First-principles data

Lu4Co3Ga16 (space group P4/mmm) | DFT (PBE) | largest local magnetic moment (spin contribution): 0.000 μ_B
SnPbP2 (space group No. 156) | r2SCAN meta-GGA | theoretical minimum vertical band gap: 1.053 eV
SiO2 (space group P6422) | PBE0@PBE | theoretical energy band gap: 8.22 eV [observed: SiO2 (quartz, P3121): band gap 9.0 eV (approximate)]
Hf2ZrCN2 (space group Imm2) | LAK | N(E) within ~0.2 eV of EF: 0.244 states/eV per atom
In2TeSe (space group No. 187), under biaxial strain of +3% in the (0001) plane | DFT-LDA | strain energy: 11.88 meV atom⁻¹ | average in-plane stress (σxx + σyy)/2 (tensile > 0): 1.938 GPa
TiZrPb2O6 (space group No. 99) | DFT (PBEsol) (remark: without LO-TO splitting) | highest Γ-point phonon frequency: 783 1/cm
FePbO2 (space group No. 123) | PW91 (remark: doubtful) | cell volume per atom: 14.3 Å³/atom
Ti5S2Se8 (space group P-3m1) | DFT-LDA (remark: doubtful: it includes the strain energy of another functional's geometry) | heat of formation: -1.21 eV/atom
W3Ti2 (space group No. 69), under biaxial strain of -0.75% in the (010) plane | PET-MAD-S 1.6 (machine-learned potential) | strain energy: 1.572 meV atom⁻¹ | average in-plane stress (σxx + σyy)/2 (tensile > 0): -2.142 GPa
CdSnO2 (space group P4/nmm) | DFT-LDA (remark: doubtful: it includes the strain energy of another functional's geometry) | heat of formation: -0.95 eV/atom
Mo2WTa (space group No. 10), under biaxial strain of +1% in the (001) plane | revPBE | theoretical energy band gap: 0.00 eV
Cr6TmSb6 (space group No. 63) | DFT (PBE) | lattice constant a: 8.805 Å | length of lattice vector b: 19.48 Å | c-axis lattice parameter: 5.617 Å
GaCr3B4 (space group No. 47), under biaxial strain of +2.4% in the (001) plane | SevenNet-l3i5 (machine-learned potential) | cell volume per atom: 9.2 Å³/atom
AlGaZnO4 (space group No. 74), under biaxial strain of +0.5% in the (001) plane | PBE+D4 | theoretical energy band gap: 3.19 eV
TiZrSe4 (space group No. 10) | PBE+D3(BJ) | cell volume per atom: 22.4 Å³/atom [observed: volume 23.13 Å³/atom (diffraction)]
tetrataenite (FeNi) | MACE-MPA-0 (machine-learned potential) (remark: without LO-TO splitting) | highest Γ-point phonon frequency: 251 1/cm
TaCrBa4O8 (space group No. 65) | PBE+U | lattice constant a: 5.755 Å | length of lattice vector b: 13.48 Å | c-axis lattice parameter: 5.749 Å
zinc-blende ZnS (space group No. 216) | DFT (PBEsol) | mass per unit volume: 4.213 g/cm³ | nearest-neighbor distance averaged over all atoms: 2.319 Å | lattice constant a: 5.356 Å | S-site bond length averaged over the 4 nearest neighbours: 2.319 Å [observed: density 4.087 g/cm³ (cubic (-43m), single crystal), a = 5.41 Å (quoted from Landolt-Börnstein)]
W3SeO12 (space group No. 25) | r2SCAN meta-GGA | cell volume per atom: 13.4 Å³/atom
ZnMg5O6 (space group No. 12), +2% (001) biaxial strain, out-of-plane dimension fixed | DFT (PBE) | directionally averaged hole effective mass (harmonic mean): 1.691 m₀ | strain energy: 8.511 meV atom⁻¹ | average in-plane stress (σxx + σyy)/2 (tensile > 0): 7.103 GPa
zinc-blende SnC (space group F-43m) | DFT-LDA | modulus of rigidity (Hill average): 91.49 GPa | Young's modulus (Voigt–Reuss–Hill average): 226.1 GPa | second-order elastic constant C11: 220.4 GPa | second-order elastic constant C12: 103.6 GPa | second-order elastic constant C44: 123.6 GPa
Al4ZnCdO8 (space group No. 216) | DFT (PBEsol) | cell volume per atom: 10.0 Å³/atom
WCa3O6 (space group No. 14), under biaxial strain of -0.8% in the (001) plane | DFT (PBE) | distance from oxygen to the furthest atom in its first coordination sphere: 1.953 Å | strain component in the direction normal to (001): 0.621 %
Al2PAs (space group R3m), +2.4% biaxial strain in the (0001) plane | r2SCAN meta-GGA | strain energy: 13.80 meV atom⁻¹ | average in-plane stress (σxx + σyy)/2 (tensile > 0): 4.143 GPa